Simulation summary

Q: What does DFT (LDA) give for ZnGePAs (space group R3m)?
A: The atomic volume is 21 Å3/atom.

Task: estimate the GW (G0W0 from LDA) result for ordered Mg₀.₅Hg₀.₅I₂ (space group P-4m2) ((001) in-plane biaxial strain of +0.75%).
Answer: computed VBM–CBM gap 2.9 eV

Task: estimate the DFT-PBE result for ordered Sn₀.₁₂₅Ge₀.₈₇₅ (space group Cm) (2 GPa).
Answer: atomic volume 25 Å3/atom

Task: estimate the DFT (r2SCAN) result for HfGe₃O₈ (space group Immm).
Answer: formation energy per atom -2.2 eV atom⁻¹

Task: estimate the DFT-PBEsol result for ZnPbAl (space group P4mm).
Answer: lowest q = 0 optical phonon frequency ν_opt (minus sign if imaginary) 27.12 1/cm

Q: What does WC give for ordered CuS₀.₅Se₀.₅ (space group P-6m2)?
A: The DOS near EF (about ±0.4 eV) is 0.346 states/eV per atom.

Q: What does DFT-PBE give for Al₂ScBN₄ (space group Pm)?
A: The ρ_calc is 3.331 g cm⁻³, the average distance from each atom to its closest neighbor is 1.752 angstrom, the unit cell dimension a is 4.921 angstrom, the length of lattice vector b is 3.130 angstrom, the unit cell dimension c is 5.377 angstrom and the angle between the a and c axes of the conventional cell is 94.06 °.

Task: estimate the PW91 result for Sb2RuAlO6 (space group C2/m).
Answer: DOS near EF (about ±0.2 eV) 0.368 states/eV per atom, spin polarization near the Fermi level -20.16 % and largest atomic spin magnetic moment 0.436 μB

Q: What does DFT-PBE give for zinc-blende HgSe (space group F-43m)?
A: The B0 is 43 GPa.
Experimentally, HgSe (F-43m) has a bulk modulus of 48.3 GPa.

Task: estimate the HSE06@PBE result for an atomically thin sheet of W₃MoSe₆Te₂.
Answer: computed VBM–CBM gap 1.8 eV

Task: estimate the HSE06@PBE result for LaYAl2O6 (space group I-42m) (-0.8% uniaxial strain along [100]).
Answer: computed direct band gap 5.412 eV

Task: estimate the PBE+D3(BJ) result for SnMgO₂ (space group P4mm) (6 GPa).
Answer: relative volume change -12.86 %

Task: estimate the DFT-PBE result for Co2PtSi6 (space group Immm) (-2.25% biaxial strain in the (100) plane).
Answer: computed VBM–CBM gap 0.0 eV

Q: What does WC give for rutile FeF₂ (space group P4₂/mnm)?
A: The largest atomic spin magnetic moment is 3.486 μB.
As measured, it has an ordered moment of 4 μB (for Fe, 23 K).

Task: estimate the DFT-PBEsol result for InAlP2 (space group P3m1) (+2% uniaxial strain along [1-100]).
Answer: atomic volume 23 Å3/atom

Q: What does DFT-PBEsol give for SnAl₂BaO₆ (space group P4/mmm)?
A: The unit cell dimension a is 3.799 angstrom, the unit cell dimension c is 7.388 angstrom, the ρ_calc is 6.323 g cm⁻³ and the average distance from each atom to its closest neighbor is 2.009 angstrom.

Task: estimate the DFT-PBEsol result for V₂Zr₂HfN₅ (space group R-3m) ((11-20) in-plane biaxial strain of +4.5%).
Answer: DOS near EF (about ±0.2 eV) 0.550 states/eV per atom, E(ε) − E(0) 63.63 meV per atom and average in-plane stress (σxx + σyy)/2 (tensile > 0) 20.90 GPa

Q: What does SCAN give for Hg₂Pr (space group P6/mmm) (+3.6% [1-100]/[0001] shear strain) (remark: not the ground state; doubtful: it relaxed to a cell whose proportions differ from the given one's by over 8%)?
A: The magnetic moment is 0.9 μB per atom.

Q: What does DFT (LDA) give for NiFe₃B₂ (space group Cmcm) (remark: doubtful: it includes the strain energy of another functional's geometry)?
A: The formation energy per atom is -0.3 eV atom⁻¹.

Task: estimate the DFT (r2SCAN) result for Al₂TiRu (space group Fm-3m) (lattice fixed to that of RuNiAl₂).
Answer: magnetic moment 0.1 μB per atom

Q: What does DFT (r2SCAN) give for Mn₂SrBaO₆ (space group P-6m2) (FM state)?
A: The magnetic moment is 0.6 μB per atom.

Task: estimate the revPBE+D3(BJ) result for ordered AlSe₀.₅S₀.₅ (space group P-6m2).
Answer: atomic volume 22 Å3/atom

Q: What does DFT-PBEsol give for an atomically thin sheet of Sb₂SeTe₂ (+0.8% in-plane biaxial strain) (remark: doubtful)?
A: The valence band maximum below the vacuum level is 5.0 eV.

Q: What does DFT-PBEsol give for alpha-CoNaO₂ (remark: doubtful)?
A: The relative permittivity εr (electronic contribution, averaged over directions) is 8.171 and the orientationally averaged refractive index in the long-wavelength limit is 2.858.

Task: estimate the DFT-PBE result for Pt₃Fe (space group P4/mmm).
Answer: DOS near EF (about ±0.4 eV) 0.949 states/eV per atom and largest atomic spin magnetic moment 3.246 μB
When Pt3Fe (Pm-3m) is measured, the ordered moment is 3.3 μB (for Fe, neutron diffraction).

Task: estimate the r²SCAN+rVV10 result for Ni₃PdCo₂Fe₂ (space group Pmm2).
Answer: DOS near EF (about ±0.2 eV) 0.566 states/eV per atom, spin polarization near the Fermi level -54.50 % and largest atomic spin magnetic moment 3.189 μB

Q: What does PBE+D3(BJ) give for zinc-blende GaSb (space group F-43m)?
A: The G_VRH is 29.66 GPa, the modulus of elasticity (Hill average) is 74.23 GPa, the elastic tensor component C11 is 77.42 GPa, the elastic tensor component C12 is 35.86 GPa, the elastic tensor component C44 is 37.66 GPa and the Poisson's ratio (Hill) is 0.251.
In experiments on GaSb (F-43m), the shear modulus is 35.4 GPa (zincblende, isotropic polycrystal average), the Young's modulus is 76 GPa (sphalerite), the C11 is 88.38 GPa (zinc blende, 300 K), the C12 is 40.23 GPa (cubic), the C44 is 44.4 GPa and the Poisson's ratio is 0.248 (isotropic average of measured elastic constants).

Task: estimate the DFT (r2SCAN) result for Al₂CaSi₂ (space group P-3m1) ((0001) in-plane biaxial strain of +3%).
Answer: lowest q = 0 optical phonon frequency ν_opt (minus sign if imaginary) 115.1 1/cm

Q: What does MACE-MPA-0 (machine-learned potential) give for ordered Hf₀.₅Ti₀.₅S₂ (space group P2₁/m)?
A: The lowest q = 0 optical phonon frequency ν_opt (minus sign if imaginary) is 65.20 1/cm.

Task: estimate the DFT-PBE result for In5AlP6 (space group Pm) (-0.5% biaxial strain in the (001) plane).
Answer: atomic volume 25 Å3/atom

Q: What does DFT-PBEsol give for Hf2ZrTiO8 (space group I-42m) (+1% uniaxial strain along [110])?
A: The reciprocal of the direction-averaged inverse hole effective mass is 1.553 m0, the E(ε) − E(0) is -0.171 meV per atom and the uniaxial normal stress (compression negative) is -0.383 GPa.

Q: What does DFT (r2SCAN) give for ordered W₀.₂₅Mo₀.₇₅N (space group P-3m1) (-2.25% [0001] uniaxial strain, lateral dimensions fixed)?
A: The average distance from each atom to its closest neighbor is 2.144 angstrom, the shortest N–X distance (X in the first shell) is 2.123 angstrom and the longest N–X distance (X = first-shell neighbor) is 2.190 angstrom.